DFT results

crystal  space group  system  observed  theory  result
YN  P63/mmc  initial structure: NiAs type  YN (Fm-3m): volume = 14.65 Å³/atom (diffraction)  PBEsol  volume 14.6 Å³ per atom
Pb3Ti2SnO9  P4mm  ε_biax = -0.75% in the (001) plane  -  PBEsol  volume 13.0 Å³ per atom
CaBeCoGe2  P4/nmm  -  -  PBE  volume 16.1 Å³ per atom
Mg3SSe2  P-3m1  -  -  r2SCAN  mean electron mass 0.32 electron masses
zinc-blende CdS  F-43m  -  volume = 24.81 Å³/atom (diffraction)  LDA  volume 24.2 Å³ per atom
AgSnAs  P42/mmc  -  -  PBEsol  energy of formation 0.23 eV per atom
HfMoSi  Pnma  -  -  PBE  density of states within about 0.4 eV of the Fermi level 0.434 states/eV per atom
MoAsBr  P-6m2  -  -  rev-vdW-DF2  energy of formation -0.07 eV per atom